Calculated properties

When DyS2 in P21/c is calculated with an independent-particle absorption spectrum (r2SCAN+rVV10, shifted to HSE06's gap) (remark: 4f levels left out), the calculated optical absorption edge minus bandgap is 1.69 eV, the birefringence at 589 nm is 0.839 and the RI at 589 nm is 3.26. When GaAlN2 in Pmc21, orthorhombic (gap: HSE06, wavelength: 589, thickness: 500) is calculated with an independent-particle absorption spectrum (r2SCAN, shifted to HSE06's gap), the calculated optical absorption edge minus bandgap is 0.02 eV, the RI at 589 nm is 2.15 and the birefringence at 589 nm is 0.034. When DyZrNS2 in C2/m, monoclinic (gap: G0W0, wavelength: 589, thickness: 500) is calculated with an independent-particle absorption spectrum (r2SCAN, shifted to G0W0's gap) (remark: 4f levels left out), the calculated optical absorption edge minus bandgap is 0.66 eV, the RI at 589 nm is 2.72 and the birefringence at 589 nm is 0.080. When lutetium orthoborate in P-62c, hexagonal (gap: HSE06, wavelength: 589, thickness: 500) is calculated with an independent-particle absorption spectrum (r2SCAN, shifted to HSE06's gap), the calculated optical absorption edge minus bandgap is 0.92 eV, the RI at 589 nm is 1.75 and the birefringence at 589 nm is 0.014. When dipotassium ditelluride in Pbam, orthorhombic is calculated with an independent-particle absorption spectrum (r2SCAN+rVV10, shifted to HSE06's gap), the calculated optical absorption edge minus bandgap is 0.68 eV, the birefringence at 589 nm is 2.547 and the RI at 589 nm is 3.67. When KInBr2 in Cmcm, orthorhombic is calculated with an independent-particle absorption spectrum (r2SCAN, shifted to HSE06's gap), the calculated optical absorption edge minus bandgap is 0.14 eV, the birefringence at 589 nm is 0.800 and the RI at 589 nm is 2.58. When germanium(IV) selenide in Ibam, orthorhombic is calculated with an independent-particle absorption spectrum (r2SCAN+D4, shifted to HSE06's gap), the calculated optical absorption edge minus bandgap is 0.80 eV, the birefringence at 589 nm is 0.348 and the RI at 589 nm is 2.60. Experimentally, GeSe2 (phase not stated) has a refractive index of 3.32 (at 589 nm, greatest principal value). When sodium holmium tetrafluoride in I41/a, tetragonal (gap: HSE06, wavelength: 589, thickness: 500) is calculated with an independent-particle absorption spectrum (r2SCAN, shifted to HSE06's gap) (remark: 4f levels left out), the calculated optical absorption edge minus bandgap is 0.42 eV, the RI at 589 nm is 1.47 and the birefringence at 589 nm is 0.007. Experimentally, NaHoF4 (hexagonal, P-6) has a refractive index of 1.486 (in the basal plane). When RbKAuSb in Pmmn, orthorhombic is calculated with an independent-particle absorption spectrum (r2SCAN+rVV10, shifted to HSE06's gap), the calculated optical absorption edge minus bandgap is 0.37 eV, the birefringence at 589 nm is 1.222 and the RI at 589 nm is 3.53. We ran an independent-particle absorption spectrum (r2SCAN, shifted to HSE06's gap) on tungsten(IV) selenide in P63/mmc, hexagonal and found that its calculated optical absorption edge minus bandgap is 0.92 eV, its birefringence at 589 nm is 1.129 and its RI at 589 nm is 4.30. Experimentally, WSe2 (P63/mmc) has a size of the birefringence of 1.34 (layered, uniaxial, at 1550 nm, optically negative, spectroscopic ellipsometry) and a refractive index of 4.5 (at 589 nm, only one index listed). We ran an independent-particle absorption spectrum (r2SCAN, shifted to HSE06's gap) on HfTiSn2O6 in R3m, rhombohedral (gap: HSE06, wavelength: 589, thickness: 500) and found that its calculated optical absorption edge minus bandgap is 0.11 eV, its RI at 589 nm is 2.49 and its birefringence at 589 nm is 0.159. When ilmenite-type CuVO3 in R-3 (gap: G0W0, wavelength: 589, thickness: 30) is calculated with an independent-particle absorption spectrum (r2SCAN+U, shifted to G0W0's gap), the calculated optical absorption edge minus bandgap is 0.08 eV, the RI at 589 nm is 1.54 and the birefringence at 589 nm is 0.376. When dichlorodioxomolybdenum(VI) in R32, rhombohedral is calculated with an independent-particle absorption spectrum (r2SCAN, shifted to HSE06's gap), the calculated optical absorption edge minus bandgap is 0.12 eV, the birefringence at 589 nm is 0.314 and the RI at 589 nm is 2.13. We ran an independent-particle absorption spectrum (r2SCAN, shifted to HSE06's gap) on Cu2Ge2HI3 in P3m1 and found that its calculated optical absorption edge minus bandgap is 0.01 eV, its birefringence at 589 nm is 0.100 and its RI at 589 nm is 2.74.